As measured, VC (Fm-3m) has a Poisson's ratio of 0.22 (298 K). With r²SCAN, we obtain for cubic vanadium monocarbide a C44 of 214.1 GPa, a Poisson's ratio (Hill) of 0.210, a longitudinal sound velocity v_l (polycrystalline) of 10.38 km/s, a transverse acoustic velocity v_T in polycrystalline form of 6.289 km/s and a Debye temperature (elastic) of 997.6 K.

With EAM (force field), we obtain for CoCu (space group R-3m) a C44 of 51.50 GPa, a Poisson's ratio (Hill) of 0.310, a longitudinal sound velocity v_l (polycrystalline) of 4.995 km/s, a transverse acoustic velocity v_T in polycrystalline form of 2.621 km/s and a Debye temperature (elastic) of 387.3 K.

With PET-OMat-S (machine-learned potential), we obtain for the La-Ag compound La2Ag17 (space group R-3m, No. 166) a C44 of 14.76 GPa, a Poisson's ratio (Hill) of 0.380, a longitudinal sound velocity v_l (polycrystalline) of 3.340 km/s, a transverse acoustic velocity v_T in polycrystalline form of 1.471 km/s and a Debye temperature (elastic) of 181.1 K.

Calculations on CoCuAg2 (space group P4/mmm) with EAM (force field) yield a C44 of 65.21 GPa.

With SevenNet-l3i5 (machine-learned potential), we obtain for Cu2SiO4 (space group I41/amd) a C44 of 32.84 GPa.

With SevenNet-0 (machine-learned potential), we obtain for PbSi3C4 (space group R3m, No. 160) a C44 of 31.04 GPa, a Poisson's ratio (Hill) of 0.323, a longitudinal sound velocity v_l (polycrystalline) of 6.439 km/s, a transverse acoustic velocity v_T in polycrystalline form of 3.289 km/s and a Debye temperature (elastic) of 476.0 K.

In the lab, TiB2 (P6/mmm) shows a C44 of 250 GPa (hexagonal, single crystal, 298 K), a Poisson's ratio of 0.11 (AlB2 type), a longitudinal speed of sound of 11.4 km/s (polycrystal, 293 K, evaluation of measured elastic moduli), a transverse speed of sound of 7450 m/s (ceramic, ultrasonic) and a Debye temperature of 820 K (calorimetric, low temperature, acoustic modes only convention, low-temperature heat capacity). Calculations on AlB2-type TiB2 (space group P6/mmm) with PET-OMat-S (machine-learned potential) yield a C44 of 246.5 GPa, a Poisson's ratio (Hill) of 0.126, a longitudinal sound velocity v_l (polycrystalline) of 11.34 km/s, a transverse acoustic velocity v_T in polycrystalline form of 7.420 km/s and a Debye temperature (elastic) of 1183 K.

With rigid-ion Morse (force field), we obtain for strontium aluminum zirconium oxide (SrAl2ZrO6) (space group P4/mmm, No. 123) a C44 of 124.0 GPa.

Calculations on CdSnSb2 (space group I-42d) with LDA (remark: doubtful) yield a C44 of 25.99 GPa, a Poisson's ratio (Hill) of 0.307, a longitudinal sound velocity v_l (polycrystalline) of 3.523 km/s, a transverse acoustic velocity v_T in polycrystalline form of 1.858 km/s and a Debye temperature (elastic) of 192.4 K.

With GFN1-xTB (tight binding), we obtain for dititanium nitride (space group P-3m1, No. 164) (remark: doubtful: the cell is unstable against strain in DFT) a C44 of 87.70 GPa, a Poisson's ratio (Hill) of 0.305, a longitudinal sound velocity v_l (polycrystalline) of 7.983 km/s, a transverse acoustic velocity v_T in polycrystalline form of 4.225 km/s and a Debye temperature (elastic) of 612.4 K.

With PET-OMat-S (machine-learned potential), we obtain for In2CN (space group R-3m, No. 166) (on the lattice of Sc2CN) a C44 of 101.8 GPa, a Poisson's ratio (Hill) of 0.296, a longitudinal sound velocity v_l (polycrystalline) of 6.442 km/s, a transverse acoustic velocity v_T in polycrystalline form of 3.469 km/s and a Debye temperature (elastic) of 500.9 K.

Calculations on magnesium mercury oxide (MgHgO2) (space group P3m1, No. 156) with MACE-MPA-0 (machine-learned potential) yield a C44 of 9.63 GPa, a Poisson's ratio (Hill) of 0.392, a longitudinal sound velocity v_l (polycrystalline) of 3.942 km/s, a transverse acoustic velocity v_T in polycrystalline form of 1.663 km/s and a Debye temperature (elastic) of 226.8 K.